Simulation summary

* Sc2V3O8 [C2/m]: HSE06 theoretical band gap 2.10 eV
* Ag4HfTe4 [Pbam]: r²SCAN total magnetic moment per atom 0.00 Bohr magnetons per atom
* LiY6S8 [Fm-3m]: r²SCAN total magnetic moment per atom 0.00 Bohr magnetons per atom
* rock-salt YN [Fm-3m]: r²SCAN V/N 14.7 Å³ per atom [experiment: volume 14.50 Å³/atom (diffraction)]
* orthorhombic ZnSiN2: HSE06 theoretical E_g^dir 5.16 eV
* Zr3RuO [Cmcm]: r²SCAN V/N 16.8 Å³ per atom
* Sb2AsS2 [C2/m]: rev-vdW-DF2 total magnetic moment per atom 0.00 Bohr magnetons per atom
* Ba2O(OH)2 [R-3m], (0001) facet: r²SCAN γ_surf 0.09 J/m^2
* CaV3O8 [C2/m]: G0W0 from HSE06 minimum spin-conserving direct band gap (HSE06+G0W0) 2.79 eV, energy separation between spin-up and spin-down conduction band minima from one-shot GW on HSE06 0.41 eV, HSE06+G0W0 band gap 2.65 eV, VBM exchange splitting ΔE_ex (G₀W₀/HSE06) 1.14 eV
* Au3HfTe4 [P-43m]: r²SCAN+rVV10 relative mass taken up as O2 in the first step 1.3 %
* NaTl2InF6 [Fm-3m]: r²SCAN formation energy -2.55 eV/atom
* ThFe4B [P6/mmm]: r²SCAN total magnetic moment per atom 0.00 Bohr magnetons per atom
* Mn2V3O8 [P63mc]: r²SCAN theoretical density 4.72 g/cm³, decomposition energy ΔE_d (compound minus competing phases) 31 meV/atom, atomization energy per atom 5.76 eV/atom
* YIr2P [I41/amd]: r²SCAN formation energy -1.10 eV/atom
* CF4 [C2/c], (201) facet: r²SCAN+D4 γ_surf 0.07 J/m^2
* SrB2S4 [P21/c]: HSE06 theoretical band gap 3.82 eV
* CsCl-type TiFe: the RPA on formation and cohesion (on r²SCAN's orbitals) (remark: from hcp Ti) E_f (RPA) -0.35 eV/atom [experiment: formation enthalpy -45 kJ/mol, or -0.2332 eV/atom (298 K, solution calorimetry in liquid Al)]
* Na2MgH4 [I4/mmm]: r²SCAN+rVV10 (remark: the crystal is unstable) reaction energy for H2 evolution 0.85 eV per molecule
* Bi2FeGaO6 [Pc], (100) facet: r²SCAN+U γ_surf 0.71 J/m^2
* V6Mo5Al [Immm]: r²SCAN formation energy -0.17 eV/atom
* Zr2CoCuSn2 [P3m1]: r²SCAN max. atomic moment 0.75 Bohr magnetons, μ_0M 0.00 T, absolute DOS spin polarization at E_F 0.00 %, FM stabilisation energy against the most favourable competing order -7 meV per magnetic atom
* kesterite Ag2ZnGeS4 [I-4]: HSE06 theoretical E_g^dir 2.17 eV, theoretical density 4.59 g/cm³, decomposition energy ΔE_d (compound minus competing phases) -19 meV/atom [experiment: Ag2ZnGeS4 (tetragonal): density 4.6799 g/cm³ (calculated from X-ray lattice parameters); Ag2ZnGeS4 (tetragonal, I-42m): band gap 2.5 eV]
* schafarzikite-type CoAs2O4: r²SCAN+U compression modulus 66 GPa
* Mg3Te2Se [Cc]: HSE06 theoretical E_g^dir 3.15 eV
* Li2CaSiSe4 [I-42m]: diffusion Monte Carlo on cohesion (with LDA's fixed nodes, against r²SCAN+rVV10) change in cohesive energy on going from DFT to diffusion QMC -0.08 eV/atom
* MnCo2Ga3 [P4/mmm]: r²SCAN total magnetic moment per atom 0.00 Bohr magnetons per atom
* LiCr(CO3)2 [R-3]: r²SCAN (remark: the magnetic order is undecided) max. atomic moment 2.46 Bohr magnetons, μ_0M 0.39 T, FM stabilisation energy against the most favourable competing order 0.0 meV per magnetic atom
* Mn2GeI6 [P-31m]: r²SCAN+U+rVV10 formation energy -0.67 eV/atom
* SrC4H4O6·H2O [P21]: HSE06 theoretical E_g^dir 6.56 eV
* Ca5Te4S [Immm]: derived from diffusion Monte Carlo on cohesion (with LDA's fixed nodes) and from the RPA on formation and cohesion (on r²SCAN's orbitals) RPA underbinding in the cohesive energy 0.27 eV/atom
* AgMg2InTe4 [I-42m], gap: HSE06, wavelength: 589, thickness: 500: an independent-particle absorption spectrum (r²SCAN+rVV10, shifted to HSE06's gap) theoretical absorption onset relative to the band gap 0.02 eV, refractive index at a wavelength of 589 nm 3.00, birefringence at 589 nm 0.067
* zinc-blende InAs [F-43m]: r²SCAN compression modulus 57 GPa [experiment: bulk modulus 60 GPa (zincblende)]